[HSE06] SrLaS2F (P4/nmm): computed Eg = 1.2 eV
[vdW-DF-cx] SrPdH2 (R-3m), on the lattice of BaPdH2: computed Eg = 1.3 eV
[evGW0@r2SCAN] Al5C3N (P6_3mc, #186), under biaxial strain of +3% in the (10-10) plane: computed Eg = 1.3 eV; vs measured: unstrained Al5C3N (alloy, P63/mmc): band gap 2.2 eV
[r2SCAN+SOC] CuAl2-type Ta2Ni (I4/mcm, #140): computed Eg = 0.0 eV; vs measured: band gap 0 eV (C16, a metal, no gap)
[M06-SX] BeCdO2 (P-4m2): computed Eg = 2.8 eV
[HISS+SOC] Mg2NiAl3 (P6_3/mmc, #194): computed Eg = 0.0 eV
[LDA] Mg2SSe (P-4m2): computed Eg = 2.7 eV
[GW (G0W0@PBEsol)] Na2SrSbF (P4/mmm), on the lattice of Na2SrBiF: computed Eg = 1.7 eV
[HSE06] TiNbRu2 (P4/mmm, #123), [100], [001] shear strain component = +2.4%: computed Eg = 0.0 eV
[r²SCAN] Mg2Zr3TiO10 (Cm, #8): computed Eg = 3.8 eV
[LDA] LuInO3 (P2_1/m, #11): computed Eg = 2.1 eV
[HSE06] MgScSn2 (P4/mmm): computed Eg = 0.0 eV
[HISS] Nb2Ru (P-3m1), at 8 GPa: computed Eg = 0.0 eV
[HSE06] LuPt2Al3 (P6/mmm, #191): computed Eg = 0.0 eV
[OFR2] LaScNi2Sn2 (P-3m1), at 2 GPa: computed Eg = 0.0 eV
[HSE06] MgScPt2Ga2 (P-3m1): computed Eg = 0.0 eV
[rev-vdW-DF2] CsKPt3Se4 (Fmm2, #42) (remark: doubtful: it relaxed to a cell whose proportions differ from the given one's by over 8%): computed Eg = 0.9 eV
[PBEsol] Pb5Ge2Si3 (Imm2), on the lattice of Sn5Ge2Si3: computed Eg = 0.0 eV
[DD-RSH-CAM] half-Heusler TiRhSb (F-43m, #216): computed Eg = 1.2 eV
[HSE06] BiSc2AlN4 (Pmmm, #47): computed Eg = 0.0 eV
[vdW-DF-C09] Re3SnGe2 (P6/mmm): computed Eg = 0.0 eV
[revTPSS] ScGaY2N4 (Cmmm, #65): computed Eg = 0.6 eV
[HSE06] delafossite CuAlO2 (R-3m, #166), [11-20] axis strained uniaxially by +1.6%: computed Eg = 3.5 eV
[HSE06] AlCo2Ni (P4/mmm) (remark: doubtful: it relaxed to a cell whose proportions differ from the given one's by over 8%): computed Eg = 0.0 eV